Simulation summary

Q: What does HSE06@PBE give for trigonal Cd1 S4 Zn3 in P3m1, no. 156 (biaxially strained by +1.5% in the (10-10) plane)?
A: The computed E_g^dir is 2.348 eV.
When Cd0.25Zn0.75S (alloy, P63mc) is measured, the band gap is 3.2 eV (film, optical absorption).